Calculated properties

Formula & Symmetry & Case & expt. & Method & Remark & Result \\
\hline
Magnéli phase V$_{7}$O$_{13}$ & - & - & volume = 9.93 Å³/atom (diffraction) & r2SCAN+U+rVV10 & - & volume per atom 10.0 Å³ per atom \\
titanium antimonide Ti$_{5}$Sb$_{3}$ & P6$_{3}$/mcm, no. 193 & (11-20) slab & - & r2SCAN & perhaps lowered by a distortion & surface energy per unit area 1.15 J/m² \\
zirconium tantalum germanide Zr$_{4}$TaGe$_{4}$ & P4$_{1}$, no. 76 & - & - & r2SCAN & - & magnetic moment per atom 0.00 μ_B/atom \\
hexagonal PtSn & - & - & volume = 19.78 Å³/atom (diffraction) & PBEsol & - & volume per atom 20.0 Å³ per atom \\
lanthanum gallium oxide La$_{2}$Ga$_{4}$O$_{9}$ & Pbam, no. 55 & (1 1 1) slab & - & r2SCAN & perhaps lowered by a distortion & surface energy per unit area 0.86 J/m² \\
CaCuBi & P63/mmc & (10-13) surface & - & r2SCAN & - & surface energy per unit area 0.69 J/m² \\
Sb$_{2}$TeSe$_{5}$ (0 1 0) surface & Cmcm, no. 63 & - & - & r2SCAN+rVV10 & perhaps lowered by a distortion & surface energy per unit area 0.17 J/m² \\
Fe4CoAl2 & R-3m & (11-20) surface & - & RPBE & - & energy of nitrogen adsorption with the revised Perdew–Burke–Ernzerhof (RPBE) functional -0.66 eV \\
tantalum selenide Ta$_{5}$Se$_{2}$ & I4/mmm, no. 139 & - & - & r2SCAN+rVV10 & - & shear elastic modulus 47 GPa; modulus of elasticity 120 GPa \\
lanthanum selenide LaSe$_{2}$ & P2$_{1}$/c, no. 14 & - & LaSe2 (P21/c): band gap = 1.06 eV (film, optical transmission) & HSE06 & - & computed E$_{g}$ (direct) 1.25 eV; computed E$_{gap}$ with SO coupling 0.66 eV \\
indium bismuth antimonide In$_{2}$BiSb & I-42d, no. 122 & - & - & r2SCAN+rVV10 & - & elongation of the Wulff polyhedron 1.01; flatness of the equilibrium crystal shape 1; fraction of the Wulff shape covered by the predominant {hkl} family 54 %; Wulff-averaged surface energy 0.50 J/m²; 5 nm particle formation energy 0.026 eV per atom; Wulff crystal sphericity 0.94 \\
barium titanium oxide Ba$_{2}$TiO$_{4}$ & I4/mmm, no. 139 & - & - & r2SCAN & - & computed E$_{g}$ (direct) 2.39 eV \\
Pd$_{8}$HfO(Se$_{2}$O$_{5}$)$_{6}$(Se$_{2}$O$_{6}$)(SeO$_{3}$) & P1, no. 1 & - & - & r2SCAN+rVV10 & - & computed band gap 0.91 eV \\
strontium aluminum phosphide Sr$_{3}$Al$_{2}$P$_{4}$ & C2/c, no. 15 & - & - & HSE06 & - & computed band gap 1.95 eV \\
arsenopyrite-type FeAsTe & - & - & - & r2SCAN & - & B$_{0}$ 118 GPa \\
Y2NiRh4B4 & Fmmm & - & - & r2SCAN & - & shear elastic modulus 99 GPa; modulus of elasticity 251 GPa \\
Zn$_{3}$(AsO$_{4}$)$_{2}$ & P2$_{1}$/c, no. 14 & - & - & r2SCAN & - & shear elastic modulus 27 GPa; modulus of elasticity 73 GPa \\
iron gallium silicide Fe$_{5}$Ga$_{2}$Si & I4/mmm, no. 139 & (1 0 1) slab & - & r2SCAN & - & surface energy per unit area 1.79 J/m² \\
bismuth gallium tungsten sulfide Bi$_{8}$Ga$_{16}$WS$_{31}$ & P1, no. 1 & - & - & r2SCANh & - & computed band gap 1.41 eV \\
intermetallic Ba$_{2}$Ni$_{2}$Ga & R-3m, no. 166 & - & - & vdW-DF-cx & - & E$_{f}$ -0.26 eV per atom \\
intermetallic YScAl (10-11) surface & P6$_{3}$/mmc, no. 194 & - & - & r2SCAN & - & surface energy per unit area 1.30 J/m² \\
ZrNbN2 & P63/mmc & (20-23) surface & - & r2SCAN & - & surface energy per unit area 1.71 J/m² \\
CuIn$_{2}$AsTe$_{2}$ & I-4m2, no. 119 & - & - & a search for surface states (r2SCAN+rVV10) & a narrow gap among heavy atoms, without spin-orbit coupling & semilocal-DFT surface bandgap 0.13 eV \\
strontium gallium germanide Sr$_{3}$GaGe$_{3}$ & Imm2, no. 44 & - & - & r2SCAN & - & shear elastic modulus 33 GPa; modulus of elasticity 80 GPa \\